ZrOS in P213, electrons by r2SCAN with spin–orbit coupling -> highest power factor over relaxation time (300 K) 19 ×10¹⁰ W/(m K² s), highest power factor over relaxation time (600 K) 42 ×10¹⁰ W/(m K² s), highest power factor over relaxation time (900 K) 58 ×10¹⁰ W/(m K² s)
mercury(II) hydroxide fluoride in P212121 by r2SCAN -> strongest Raman line 203 cm-1, strongest Raman line percent of area 23, strongest Raman line efficiency 360 ×10⁻⁹ per cm per sr, total Raman efficiency 1500 ×10⁻⁹ per cm per sr, mean electronic permittivity 3.43
BeZn3Se4 in I-42m, mobile holes (h⁺) by r2SCAN with spin–orbit coupling -> Seebeck coefficient at 300 K (doping 1e+18 per cm³) 497 μV/K, Seebeck coefficient at 300 K (doping 1e+19 per cm³) 305 μV/K, Seebeck coefficient at 300 K (doping 1e+20 per cm³) 137 μV/K, Seebeck coefficient at 300 K (doping 1e+21 per cm³) 46 μV/K
lithium carbodiimide in I4/mmm by r2SCAN -> mean phonon frequency (Li) 409 cm-1, mean phonon frequency (C) 864 cm-1, mean phonon frequency (N) 574 cm-1
NdSr2SbO6 in P21/c, at a temperature of 300 K by r2SCAN -> lattice thermal conductivity 2.7 W/(m K), isotopically pure lattice thermal conductivity 2.7 W/(m K), lattice thermal conductivity in 100 nm grains 2.0 W/(m K), lattice thermal diffusivity 1.2 mm²/s, isochoric heat capacity 2.29 MJ/(m³ K), heat capacity weighted anharmonic linewidth percent of frequency 3.0
Hg3K2Ge2S8 in C2 by r2SCAN+rVV10 -> mean on site force constant (K) 30 N/m, mean on site force constant (Hg) 112 N/m, mean on site force constant (Ge) 266 N/m, mean on site force constant (S) 130 N/m
BaGeOF4 in Pbcm, electrons by HSE06 with spin–orbit coupling -> Seebeck coefficient at 300 K (doping 1e+18 per cm³) -416 μV/K, Seebeck coefficient at 300 K (doping 1e+19 per cm³) -224 μV/K, Seebeck coefficient at 300 K (doping 1e+20 per cm³) -75 μV/K
Al2GaTe3 in C2/m by r2SCAN+rVV10 -> vibrational free energy (50 K) 30 meV/atom, vibrational free energy (100 K) 25 meV/atom, vibrational free energy (200 K) 2 meV/atom, vibrational free energy (298 K) -32 meV/atom, vibrational free energy (600 K) -177 meV/atom, vibrational free energy (1000 K) -428 meV/atom
CuZnGaSe3 in Cm, electrons by HSE06 with spin–orbit coupling -> Seebeck coefficient at 600 K (doping 1e+18 per cm³) -322 μV/K, Seebeck coefficient at 600 K (doping 1e+19 per cm³) -146 μV/K, Seebeck coefficient at 600 K (doping 1e+20 per cm³) -61 μV/K
Si3C in P-4m2 by r2SCAN -> rms displacement along one axis at 298 K (Si) 0.068 Å, rms displacement along one axis at 298 K (C) 0.069 Å
Sb2Te3 in C2/m, electrons by r2SCAN with spin–orbit coupling (remark: The undoped crystal's own electrons and holes change the coefficient by 10 μV/K or more up to 10¹⁹ per cm³ at 600 K and up to 10²⁰ at 900 K, and the second set's often at heavier doping and lower temperature too. Those values hang on the gap, and on giving electrons and holes the same relaxation time. r2SCAN usually makes a gap too narrow. HSE06 gives these bands a gap of 0.38 eV) -> Seebeck coefficient at 300 K (doping 1e+18 per cm³) -388 μV/K, Seebeck coefficient at 300 K (doping 1e+19 per cm³) -216 μV/K, Seebeck coefficient at 300 K (doping 1e+20 per cm³) -76 μV/K, Seebeck coefficient at 300 K (doping 1e+21 per cm³) -25 μV/K
CuLaO2 in P63/mmc, at a temperature of 300 K by r2SCAN -> frequency below which heat is carried (50%) 42 cm-1, frequency below which heat is carried (90%) 101 cm-1
inverse spinel magnesium gallate in Imma, at a temperature of 600 K by r2SCAN -> frequency below which heat is carried in 100 nm grains (50%) 110 cm-1, frequency below which heat is carried in 100 nm grains (90%) 312 cm-1
Ca4P2O in I4/mmm by r2SCAN -> mean longitudinal polar phonon 38 meV
clinopyroxene magnesium metagermanate by r2SCAN -> strongest infrared line 752 cm-1, strongest infrared line's intensity 439 km/mol, total infrared intensity 2910 km/mol, highest polar longitudinal frequency 900 cm-1
Ge(PO4)F in Pnma, at 600 K by r2SCAN -> median speed (heat carriers along the worst direction) 2.4 km/s, median lifetime (heat carriers along the worst direction) 4.9 ps
orthorhombic silicon phosphide in Cmc21 by r2SCAN and r2SCAN+rVV10 (remark: signs depend on the cell's orientation) -> Pockels coefficient (r42) 0.22 pm/V, Pockels coefficient (r23) 0.20 pm/V, Pockels coefficient (r51) 0.16 pm/V, Pockels coefficient (r13) 0.12 pm/V, Pockels coefficient (r33) -0.03 pm/V
IrSnCuS4 in Imma, CB electrons by r2SCAN with spin–orbit coupling (remark: The undoped crystal's own electrons and holes change the coefficient by 10 μV/K or more up to 10¹⁸ per cm³ at 900 K, and the second set's often at heavier doping and lower temperature too. Those values hang on the gap, and on giving electrons and holes the same relaxation time. r2SCAN usually makes a gap too narrow. HSE06 gives these bands a gap of 1.54 eV) -> highest power factor over relaxation time (with a coefficient of at least 100 microvolt per K, 300 K) 2.8 ×10¹⁰ W/(m K² s), highest power factor over relaxation time (with a coefficient of at least 100 microvolt per K, 600 K) 24 ×10¹⁰ W/(m K² s)
Ba2Si5N8 in Pmn21 by r2SCAN (remark: signs depend on the cell's orientation) -> electrons' part of the Pockels coefficient (r23) 0.26 pm/V, electrons' part of the Pockels coefficient (r13) 0.45 pm/V, electrons' part of the Pockels coefficient (r33) 0.05 pm/V, electrons' part of the Pockels coefficient (r42) 0.27 pm/V, electrons' part of the Pockels coefficient (r51) 0.46 pm/V
SrScO4B in Pnma by r2SCAN -> highest polar longitudinal frequency 1362 cm-1
WMo2Te4S2 in P3m1 by r2SCAN+rVV10 (remark: has imaginary modes) -> most imaginary phonon frequency -9 cm-1
Au2BaSiSe4 in I222, at a temperature of 300 K by r2SCAN+rVV10 -> median speed (heat carriers along the worst direction) 0.81 km/s, median lifetime (heat carriers along the worst direction) 11 ps
HoPO4 in I41/amd by r2SCAN (remark: without LO-TO splitting) -> top optical phonon 1063 cm⁻¹ [expt.: highest zone-centre phonon = 1057 cm⁻¹ (Raman)]
Ag3SiP7 in P21/m by HSE06 with spin–orbit coupling -> undoped Seebeck coefficient with scattering by density of states (600 K) -317 μV/K, undoped Seebeck coefficient with scattering by density of states (900 K) -165 μV/K